First-principles data

We ran GGA-PBEsol on the (010) surface of Cu2SnS3 (space group Cc) (11.4 Å film) and found that its conduction band minimum below the vacuum level is 4.85 eV.
When the (11-20) surface of CsLuS2 (space group R-3m) (7.9 Å film) is calculated with r2SCAN+rVV10, the ionization potential is 4.44 eV.
When Zr6VTe2 (space group P-62m) is calculated with r²SCAN, the unit-cell parameter a is 7.799 Å, the lattice parameter c is 3.709 Å, the ρ_calc is 7.253 g/cc, the avg. NN distance rNN is 2.849 Å and the average distance from Zr to its 2 nearest neighbors is 2.829 Å.
When the (11-20) surface of InScZnO4 (space group R3m) (6.8 Å film) is calculated with GGA-PBEsol, the conduction band minimum below the vacuum level is 3.62 eV.
When the (100) surface of NbWSi4 (space group C2/m) (16.0 Å film) is calculated with GGA-PBEsol, the E_vac − EF is 4.30 eV.
We ran LDA on a neutral P vacancy (site 2 of 6) in In4Ga3P6As (space group Cm) (28-atom cell, from the pure elements) (remark: doubtful: it includes the strain energy of another functional's geometry) and found that its E_f is 3.02 eV.
We ran GGA-PBE on B1 silver chloride and found that its computed widest band gap in the vicinity of the Fermi level is 0.918 eV and its computed energy gap between occupied and unoccupied states is 0.918 eV. In experiments on it, the band gap is 3.29 eV (indirect).
We ran LDA on the (100) surface of t-zirconium dioxide (5.4 Å film) and found that its computed minimum vertical band gap is 2.539 eV. Measurements on ZrO2 (tetragonal, P42/nmc) find a smallest direct gap of 5.87 eV (film, nanostructure, 5 nm layers in Al2O3 nanolaminate, Al2O3 absorption subtracted, optical transmission and reflection).
When the (110) surface of cubic zinc sulphide (3.9 Å film) is calculated with r²SCAN, the surface energy is 0.44 J/m2.
When the (11-20) surface of InAlPSb (space group P3m1) (8.5 Å film) is calculated with HSE06, the computed minimum vertical band gap is 2.053 eV.
We ran MACE-MPA-0 (machine-learned potential) on the (110) surface of Ti2HfCN2 (space group I4/mmm) (6.6 Å film) and found that its surface energy is 1.63 J/m2.
We ran rev-vdW-DF2 on H2NiO2 (space group P-3m1) and found that its net magnetic moment μ is 0.40 μB per atom.
When the (100) surface of ReGe2 (space group C2/m) (8.0 Å film) is calculated with r²SCAN, the surface energy is 1.70 J/m2.
When RuCoAl2 (space group R-3m) is calculated with AM05, the density of states N(E) averaged over approximately EF ± 0.4 eV is 0.703 states/eV per atom.
We ran GGA-PBEsol on Ru (ruthenium) and found that its density of states N(E) averaged over approximately EF ± 0.2 eV is 0.788 states/eV per atom.
When a neutral Ca vacancy (3-fold site) in orthorhombic Ca2Si (space group Pnma) (24-atom cell) is calculated with GGA-PBEsol (remark: doubtful: the moment doesn't fit the electron count, so bands are partly filled on this k-mesh), the cell spin magnetic moment is 0.530 μB and the max. atomic spin moment ms is 0.040 μB.
We ran PBE+D3 on the (010) surface of Rb2S (rubidium sulfide) (space group Pnma) (7.6 Å film) and found that its ionization potential is 2.18 eV.
When the (0001) surface of InCu3O2 (space group R-3m) (16.2 Å film) is calculated with PBEsol+D3(BJ), the E_vac − EF is 4.62 eV.
We ran GGA-PBE on the (100) surface of theta-aluminum oxide (space group C2/m) (11.6 Å film) and found that its surface energy is 0.61 J/m2. As measured, Al2O3 (phase not stated) has a mean surface energy of 0.9 J/m².
When the (001) surface of GeSnO4 (space group P2_1/c) (5.1 Å film) is calculated with GGA-PBE, the computed bandgap energy is 1.16 eV.
We ran SevenNet-l3i5 (machine-learned potential) on a neutral Ga vacancy (6-fold site) in alpha-Ga4GeO8 (26-atom cell, from the pure elements) and found that its E_f is 9.54 eV.
When Au5Sb (space group R32) is calculated with GGA-PBEsol (remark: doubtful), the density of states N(E) averaged over approximately EF ± 0.4 eV is 0.316 states/eV per atom.
We ran PBE+U on NaCrSe2 (space group R-3m) and found that its max. atomic spin moment ms is 3.446 μB. When NaCrSe2 (R-3m) is measured, the ordered moment is 2.3 μB (for Cr, neutron diffraction).
When β-silicon nitride is calculated with r²SCAN (remark: doubtful), the formation enthalpy is -1.33 eV/atom. Experimentally, Si3N4 (P63/m) has a formation enthalpy of -828 kJ/mol, or -1.226 eV/atom (powder, 298.15 K, fluorine combustion calorimetry).
We ran WC on the (100) surface of InGaS2 (space group Pmn2_1) (9.4 Å film) and found that its ionization potential is 5.66 eV.
We ran GGA-PBEsol on tetragonal silver thiogallate and found that its formation enthalpy is -0.52 eV/atom. As measured, it has a formation enthalpy of -302.8 kJ/mol (298 K, EMF).
We ran GGA-PBEsol on the (001) surface of Pb3SeTe2 (space group Immm) (20.1 Å film) and found that its surface energy is 0.41 J/m2.
We ran LDA on a sheet of beta-magnesium chloride (space group P-3m1) (1 layer) (remark: doubtful: it includes the strain energy of another functional's geometry) and found that its formation enthalpy is -2.06 eV/atom.
When CsBe2BO3F2 (space group R32) is calculated with GGA-PBEsol, the computed widest band gap in the vicinity of the Fermi level is 5.860 eV and the computed energy gap between occupied and unoccupied states is 5.860 eV. In the lab, it shows an optical gap of 8.23 eV (UV absorption edge).
When the (100) surface of MnSnGe (space group P4/nmm) (8.6 Å film) is calculated with WC (remark: not the ground state), the net magnetic moment μ is 0.88 μB per atom.
When the (11-20) surface of NiCuIn (space group P3m1) (4.2 Å film) is calculated with GGA-PBE, the E_vac − EF is 4.29 eV.
When the (110) surface of InP (indium phosphide) (8.4 Å film) is calculated with PBEsol+D3(BJ) (remark: doubtful: it includes the strain energy of another functional's geometry), the surface energy is 0.90 J/m2. As measured, the (110) surface of InP (F-43m) has a surface energy of 0.86 J/m² ((110) face, fracture surface energy).